Simulation summary

compound & space group & system & method & result & experimental value \\
\hline
trigonal LiCrPBr & P3m1 & biaxially strained by +3% in the (0001) plane & PBEsol & lattice constant a 3.625 Å; lattice constant c 6.348 Å; density 3.903 g/cm³; mean distance to the nearest neighbour 2.537 Å; shortest distance from Li to its first shell of neighbours 2.635 Å; strain normal to the (0001) plane -1.968 % & - \\
Ga6AlAs6Sb & Cm & at 1 GPa & PBEsol & lattice constant a 13.42 Å; lattice constant b 4.052 Å; lattice constant c 12.14 Å; density 5.141 g/cm³; mean distance to the nearest neighbour 2.462 Å; shortest distance from Al to its first shell of neighbours 2.440 Å & - \\
monoclinic Si$_2$CGe & Cm & biaxially strained by +2% in the (001) plane & PBEsol & lattice constant a 13.19 Å; lattice constant b 3.510 Å; lattice constant c 8.375 Å; density 3.778 g/cm³; mean distance to the nearest neighbour 2.048 Å; shortest distance from Ge to its first shell of neighbours 2.309 Å & - \\
monoclinic Sr$_2$ZrSnO$_6$ & C2/m & biaxially strained by +0.75% in the (001) plane & PBE & lattice constant a 10.14 Å; lattice constant b 5.875 Å; lattice constant c 5.841 Å; density 5.660 g/cm³; mean distance to the nearest neighbour 2.184 Å; shortest distance from Sn to its first shell of neighbours 2.094 Å & - \\
orthorhombic ordered Sn$_{0.125}$Ge$_{0.875}$ & Pmm2 & biaxially strained by -0.8% in the (001) plane & PBE & lattice constant a 4.112 Å; lattice constant b 13.53 Å; lattice constant c 7.211 Å; density 5.192 g/cm³; mean distance to the nearest neighbour 2.507 Å; shortest distance from Sn to its first shell of neighbours 2.600 Å & - \\
WMoSe2Te2 & - & sheet & PBEsol & lattice constant a 3.328 Å; lattice constant b 6.066 Å; mean distance to the nearest neighbour 2.602 Å; height between the outermost atoms 3.956 Å & - \\
monoclinic ordered W$_{0.75}$Mo$_{0.25}$Se$_{1.75}$Te$_{0.25}$ & Cm & - & rVV10 & lattice constant a 27.37 Å; lattice constant b 3.384 Å; lattice constant c 5.852 Å; density 8.328 g/cm³; mean distance to the nearest neighbour 2.587 Å; β of the conventional cell 102.3 ° & - \\
orthorhombic GdW$_4$Si$_2$ & Pnnm & - & PBE+U & lattice constant a 7.069 Å; lattice constant b 16.41 Å; lattice constant c 4.383 Å & - \\
hexagonal YMn3Nb3Ge6 & P6mm & (0001)-plane biaxial strain: +1.6% & PBEsol & lattice constant a 5.467 Å; lattice constant c 8.269 Å; density 7.511 g/cm³; mean distance to the nearest neighbour 2.568 Å; shortest distance from Nb to its first shell of neighbours 2.731 Å; longest distance from Nb to its first shell of neighbours 2.831 Å & - \\
trigonal TiWCN & P3 & at 2.5 GPa & PBE & lattice constant a 5.135 Å; lattice constant c 5.696 Å; density 9.870 g/cm³; mean distance to the nearest neighbour 2.039 Å; shortest distance from Ti to its first shell of neighbours 2.130 Å; longest distance from Ti to its first shell of neighbours 2.164 Å & - \\
orthorhombic ordered MoS$_{1.5}$Te$_{0.5}$ & Imm2 & uniaxially strained by +0.8% along [100] & PBE+D3(BJ) & lattice constant a 3.255 Å; lattice constant b 25.62 Å; lattice constant c 5.543 Å; density 5.972 g/cm³; mean distance to the nearest neighbour 2.448 Å; shortest distance from S to its first shell of neighbours 2.384 Å & - \\
trigonal ordered Sn$_{1.5}$Ge$_{0.5}$C & P3m1 & at 6 GPa & r²SCAN+rVV10 & lattice constant a 3.485 Å; lattice constant c 20.98 Å; density 6.814 g/cm³; mean distance to the nearest neighbour 2.288 Å; shortest distance from C to its first shell of neighbours 2.141 Å; longest distance from C to its first shell of neighbours 2.162 Å & - \\
orthorhombic Ba$_2$SrTi$_3$O$_9$ & Amm2 & biaxially strained by +1.6% in the (001) plane & PBEsol & lattice constant a 3.998 Å; lattice constant b 5.696 Å; lattice constant c 16.70 Å; density 5.676 g/cm³; mean distance to the nearest neighbour 2.072 Å; shortest distance from Ti to its first shell of neighbours 1.871 Å & - \\
tetragonal Sr$_2$TiNbO$_6$ & P4/mmm & biaxially strained by -1.5% in the (001) plane & r²SCAN & lattice constant a 5.531 Å; lattice constant c 4.018 Å; density 5.565 g/cm³; mean distance to the nearest neighbour 2.123 Å; shortest distance from O to its first shell of neighbours 1.942 Å; longest distance from O to its first shell of neighbours 2.009 Å & - \\
cubic Cs$_2$AgBiBr$_6$ & - & - & PBEsol & lattice constant a 11.19 Å; density 5.038 g/cm³; mean distance to the nearest neighbour 3.002 Å; shortest distance from Bi to its first shell of neighbours 2.841 Å; longest distance from Bi to its first shell of neighbours 2.841 Å & a = 11.25 Å (cubic double perovskite, powder X-ray diffraction) \\
orthorhombic Ba$_3$HfTi$_2$O$_9$ & Pmm2 & biaxially strained by +1.2% in the (100) plane & PBE & lattice constant a 4.057 Å; lattice constant b 12.28 Å; lattice constant c 4.233 Å; density 6.539 g/cm³; mean distance to the nearest neighbour 2.133 Å; shortest distance from Ba to its first shell of neighbours 2.819 Å & - \\